1. Li3PTe2Se2 (Pc): r²SCAN longitudinal speed of sound in a polycrystal 3.119 km/s, transverse speed of sound in a polycrystal 1.553 km/s, elastic Debye temperature 174.0 K
2. nickel(II) orthosilicate (Ni2SiO4) (Fd-3m): rigid-ion Morse (force field) longitudinal speed of sound in a polycrystal 8.126 km/s, transverse speed of sound in a polycrystal 4.564 km/s, elastic Debye temperature 714.9 K; vs observed: longitudinal speed of sound = 8.486 km/s (spinel, single crystal, 298 K, Hill average of single-crystal constants, Brillouin scattering), transverse speed of sound = 4.5 km/s (spinel, polycrystal, sample density 5.12 g/cm3), Debye temperature = 708 K (single crystal, from elastic constants, mean sound speed from measured single-crystal elastic constants)
3. Fr2Se (Fm-3m): PET-MAD-S 1.6 (machine-learned potential) longitudinal speed of sound in a polycrystal 1.712 km/s, transverse speed of sound in a polycrystal 0.910 km/s, elastic Debye temperature 82.02 K
4. Al3BAs3P (Cm): r²SCAN longitudinal speed of sound in a polycrystal 6.712 km/s, transverse speed of sound in a polycrystal 3.932 km/s, elastic Debye temperature 479.6 K
5. Ti2WCo3Ge3 (Amm2): GGA-PBEsol longitudinal speed of sound in a polycrystal 5.978 km/s, transverse speed of sound in a polycrystal 3.189 km/s, elastic Debye temperature 449.0 K
6. Ca2RuH6 (Fm-3m): WC longitudinal speed of sound in a polycrystal 5.902 km/s, transverse speed of sound in a polycrystal 3.598 km/s, elastic Debye temperature 547.5 K
7. ordered Mo1.5W1.5Si (R32): HSE longitudinal speed of sound in a polycrystal 6.245 km/s, transverse speed of sound in a polycrystal 3.476 km/s, elastic Debye temperature 472.3 K
8. V2ZnHg3Ga2 (Fmmm): GGA-PBEsol longitudinal speed of sound in a polycrystal 4.062 km/s, transverse speed of sound in a polycrystal 2.099 km/s, elastic Debye temperature 275.5 K
9. CaPbMo2O8 (I-4): GGA-PBEsol longitudinal speed of sound in a polycrystal 4.565 km/s, transverse speed of sound in a polycrystal 2.340 km/s, elastic Debye temperature 325.9 K
10. FrTlCl3 (Fm-3m): PET-MAD-S 1.6+D3(BJ) (machine-learned potential) longitudinal speed of sound in a polycrystal 2.715 km/s, transverse speed of sound in a polycrystal 1.347 km/s, elastic Debye temperature 140.2 K
11. Ba3Sr2Ca (Pm): HSE longitudinal speed of sound in a polycrystal 2.438 km/s, transverse speed of sound in a polycrystal 1.390 km/s, elastic Debye temperature 117.4 K
12. TiRuRhZn (F-43m): PET-OMat-S (machine-learned potential) longitudinal speed of sound in a polycrystal 5.430 km/s, transverse speed of sound in a polycrystal 2.691 km/s, elastic Debye temperature 371.7 K
13. In6Ga2PtO8 (Fm-3m): GGA-PBEsol longitudinal speed of sound in a polycrystal 5.274 km/s, transverse speed of sound in a polycrystal 2.688 km/s, elastic Debye temperature 365.2 K
14. Ta8NiPt3 (P422): GGA-PBEsol longitudinal speed of sound in a polycrystal 4.749 km/s, transverse speed of sound in a polycrystal 2.473 km/s, elastic Debye temperature 321.7 K
15. LaRuCo2 (R3m): GGA-PBEsol longitudinal speed of sound in a polycrystal 4.588 km/s, transverse speed of sound in a polycrystal 2.344 km/s, elastic Debye temperature 297.1 K
16. radium telluride (RaTe) (Fm-3m): HSE longitudinal speed of sound in a polycrystal 2.834 km/s, transverse speed of sound in a polycrystal 1.609 km/s, elastic Debye temperature 147.1 K
17. ordered Na1.5Li0.5MnBr2Cl2 (Pm): GGA-PBEsol longitudinal speed of sound in a polycrystal 3.176 km/s, transverse speed of sound in a polycrystal 1.816 km/s, elastic Debye temperature 205.6 K
18. vacancy-ordered double perovskite rubidium hexabromotitanate(IV): HSE longitudinal speed of sound in a polycrystal 2.140 km/s, transverse speed of sound in a polycrystal 1.191 km/s, elastic Debye temperature 122.1 K
19. TaRhNi4 (F-43m): MACE-MPA-0 (machine-learned potential) longitudinal speed of sound in a polycrystal 5.896 km/s, transverse speed of sound in a polycrystal 3.101 km/s, elastic Debye temperature 446.3 K
20. InGaAl8N4P6 (Cm): MACE-MPA-0 (machine-learned potential) longitudinal speed of sound in a polycrystal 6.875 km/s, transverse speed of sound in a polycrystal 3.557 km/s, elastic Debye temperature 460.9 K
21. V6CrOsRu4 (Immm): GGA-PBEsol longitudinal speed of sound in a polycrystal 6.511 km/s, transverse speed of sound in a polycrystal 3.354 km/s, elastic Debye temperature 476.3 K
22. ordered Cs2.5K0.5H2F (C2/m): GGA-PBEsol longitudinal speed of sound in a polycrystal 2.604 km/s, transverse speed of sound in a polycrystal 1.544 km/s, elastic Debye temperature 168.5 K
23. AlIn5P2As3Sb (Pm): GGA-PBEsol longitudinal speed of sound in a polycrystal 4.332 km/s, transverse speed of sound in a polycrystal 2.358 km/s, elastic Debye temperature 260.3 K
24. antifluorite dimagnesium carbide: GGA-PBEsol longitudinal speed of sound in a polycrystal 9.008 km/s, transverse speed of sound in a polycrystal 5.724 km/s, elastic Debye temperature 791.0 K